{"compound": "cubic perovskite barium zirconate", "system": "at 4 GPa", "expt.": "BaZrO3 (Pm-3m) at ambient pressure: Debye temperature 544 K (from elastic constants, ultrasonic pulse echo)", "method": "PBEsol", "longitudinal sound speed in the polycrystalline material [km/s]": 7.040, "S-wave velocity of the polycrystalline material [km/s]": 4.016, "θ_D from the mean sound velocity [K]": 547.8}
{"compound": "trichromium silicide", "space_group": "Fm-3m", "expt.": "Cr3Si (Pm-3n): Debye temperature 439 K (film, Bloch-Grüneisen fit with parallel resistor, resistivity fit)", "method": "SevenNet-l3i5 (machine-learned potential)", "longitudinal sound speed in the polycrystalline material [km/s]": 6.686, "S-wave velocity of the polycrystalline material [km/s]": 2.897, "θ_D from the mean sound velocity [K]": 430.0}
{"compound": "copper", "expt.": "longitudinal speed of sound 4700 m/s (typical value), transverse speed of sound 2.27 km/s (approximate), Debye temperature 343 K (low-temperature value)", "method": "PBE", "remark": "doubtful", "longitudinal sound speed in the polycrystalline material [km/s]": 4.886, "S-wave velocity of the polycrystalline material [km/s]": 2.433, "θ_D from the mean sound velocity [K]": 356.1}
{"compound": "rock-salt lead selenide", "space_group": "Fm-3m", "expt.": "longitudinal speed of sound 3220 m/s (NaCl type), transverse speed of sound 1.75 km/s (300 K, ultrasonic pulse-echo), Debye temperature 141 K (rock-salt)", "method": "PBEsol", "longitudinal sound speed in the polycrystalline material [km/s]": 3.361, "S-wave velocity of the polycrystalline material [km/s]": 1.906, "θ_D from the mean sound velocity [K]": 207.1}
{"compound": "PbCdCs₂Br₆", "space_group": "Fm-3m", "method": "PET-MAD-S 1.6 (machine-learned potential)", "longitudinal sound speed in the polycrystalline material [km/s]": 2.837, "S-wave velocity of the polycrystalline material [km/s]": 1.487, "θ_D from the mean sound velocity [K]": 147.7}
{"compound": "galena (PbS)", "space_group": "Fm-3m", "expt.": "longitudinal speed of sound 3450 m/s (300 K, ultrasonic pulse-echo), transverse speed of sound 1900 m/s (300 K, ultrasonic pulse-echo), Debye temperature 225 K (cubic NaCl, calorimetric, 3-D Debye fit to heat capacity, 50 K to room temperature)", "method": "LDA", "longitudinal sound speed in the polycrystalline material [km/s]": 3.773, "S-wave velocity of the polycrystalline material [km/s]": 2.153, "θ_D from the mean sound velocity [K]": 245.2}
{"compound": "carbon", "space_group": "Fd-3m", "expt.": "longitudinal speed of sound 18000 m/s (diamond, average value), transverse speed of sound 12.3 km/s (diamond, derived from measured elastic constants), Debye temperature 1860 K (diamond, approximate value)", "method": "optB88-vdW", "longitudinal sound speed in the polycrystalline material [km/s]": 17.81, "S-wave velocity of the polycrystalline material [km/s]": 12.12, "θ_D from the mean sound velocity [K]": 2183}
{"compound": "B₅NP₄", "space_group": "Cm", "method": "GFN1-xTB (tight binding)", "longitudinal sound speed in the polycrystalline material [km/s]": 11.13, "S-wave velocity of the polycrystalline material [km/s]": 6.876, "θ_D from the mean sound velocity [K]": 1027}
{"compound": "B1 indium nitride", "system": "on the lattice of HfN", "expt.": "unstrained InN (wurtzite, P63mc): Debye temperature 660 K (calorimetric, calorimetry)", "method": "PET-OMat-S (machine-learned potential)", "longitudinal sound speed in the polycrystalline material [km/s]": 6.681, "S-wave velocity of the polycrystalline material [km/s]": 3.576, "θ_D from the mean sound velocity [K]": 524.5}
{"compound": "Ca3Al", "space_group": "Fm-3m", "method": "PET-MAD-S 1.6 (machine-learned potential)", "longitudinal sound speed in the polycrystalline material [km/s]": 4.936, "S-wave velocity of the polycrystalline material [km/s]": 2.696, "θ_D from the mean sound velocity [K]": 284.5}
{"compound": "Ge4Se3S", "space_group": "Pm-3m", "method": "rSCAN", "longitudinal sound speed in the polycrystalline material [km/s]": 4.945, "S-wave velocity of the polycrystalline material [km/s]": 3.061, "θ_D from the mean sound velocity [K]": 360.9}
{"compound": "GeCO₄", "space_group": "F-43m", "method": "PBE", "remark": "doubtful", "longitudinal sound speed in the polycrystalline material [km/s]": 8.053, "S-wave velocity of the polycrystalline material [km/s]": 2.378, "θ_D from the mean sound velocity [K]": 323.9}
{"compound": "open-framework silicon (Si24)", "expt.": "Si (Fd-3m): longitudinal speed of sound 8429 m/s, or 8.429 km/s, transverse speed of sound 5.34 km/s; Si (phase not stated): Debye temperature 645 K (low temperature limit)", "method": "PBE", "longitudinal sound speed in the polycrystalline material [km/s]": 8.154, "S-wave velocity of the polycrystalline material [km/s]": 4.738, "θ_D from the mean sound velocity [K]": 558.7}
{"compound": "ordered Sc₀.₇₅Ga₀.₂₅N", "space_group": "Pm-3m", "method": "PBE", "longitudinal sound speed in the polycrystalline material [km/s]": 8.861, "S-wave velocity of the polycrystalline material [km/s]": 5.378, "θ_D from the mean sound velocity [K]": 791.6}
{"compound": "Ba₃NP", "space_group": "Pm-3m", "method": "PBEsol", "longitudinal sound speed in the polycrystalline material [km/s]": 4.032, "S-wave velocity of the polycrystalline material [km/s]": 2.372, "θ_D from the mean sound velocity [K]": 249.5}
{"compound": "fcc ruthenium", "expt.": "Ru (A3, P63/mmc): Debye temperature 580 K; Ru (P63/mmc): longitudinal speed of sound 6.75 km/s (single crystal), transverse speed of sound 3.93 km/s (single crystal, 295 K)", "method": "GFN1-xTB (tight binding)", "longitudinal sound speed in the polycrystalline material [km/s]": 5.894, "S-wave velocity of the polycrystalline material [km/s]": 3.555, "θ_D from the mean sound velocity [K]": 484.9}
{"compound": "ThC", "space_group": "Fm-3m", "system": "on the lattice of ThN", "expt.": "unstrained ThC (Fm-3m): Debye temperature 262 K (calorimetric, heat capacity)", "method": "MACE-MPA-0 (machine-learned potential)", "longitudinal sound speed in the polycrystalline material [km/s]": 4.889, "S-wave velocity of the polycrystalline material [km/s]": 2.340, "θ_D from the mean sound velocity [K]": 302.1}
{"compound": "Hf₂SrPbO₆", "space_group": "Fm-3m", "method": "SevenNet-0 (machine-learned potential)", "longitudinal sound speed in the polycrystalline material [km/s]": 5.727, "S-wave velocity of the polycrystalline material [km/s]": 3.195, "θ_D from the mean sound velocity [K]": 436.5}
{"compound": "Pt₃Mn", "space_group": "Pm-3m", "system": "on the lattice of MnCo3", "method": "SevenNet-0 (machine-learned potential)", "longitudinal sound speed in the polycrystalline material [km/s]": 4.730, "S-wave velocity of the polycrystalline material [km/s]": 2.722, "θ_D from the mean sound velocity [K]": 410.8}
{"compound": "Si₃As₄", "space_group": "P-43m", "method": "PET-OMat-S (machine-learned potential)", "longitudinal sound speed in the polycrystalline material [km/s]": 5.133, "S-wave velocity of the polycrystalline material [km/s]": 3.117, "θ_D from the mean sound velocity [K]": 365.4}
{"compound": "AlCo₂Ta", "space_group": "P4/mmm", "method": "r2SCAN", "longitudinal sound speed in the polycrystalline material [km/s]": 5.793, "S-wave velocity of the polycrystalline material [km/s]": 3.231, "θ_D from the mean sound velocity [K]": 454.0}
{"compound": "CuPbK₂Br₆", "space_group": "Fm-3m", "method": "PET-OMat-S (machine-learned potential)", "longitudinal sound speed in the polycrystalline material [km/s]": 2.820, "S-wave velocity of the polycrystalline material [km/s]": 1.173, "θ_D from the mean sound velocity [K]": 122.5}
{"compound": "ReSTe", "space_group": "F-43m", "method": "AM05", "longitudinal sound speed in the polycrystalline material [km/s]": 3.913, "S-wave velocity of the polycrystalline material [km/s]": 2.245, "θ_D from the mean sound velocity [K]": 268.0}
{"compound": "ordered Cd₀.₇₅Hg₀.₂₅S", "space_group": "P-43m", "system": "on the lattice of Cd3HgSe4", "method": "Stillinger-Weber (force field)", "longitudinal sound speed in the polycrystalline material [km/s]": 4.215, "S-wave velocity of the polycrystalline material [km/s]": 2.553, "θ_D from the mean sound velocity [K]": 277.4}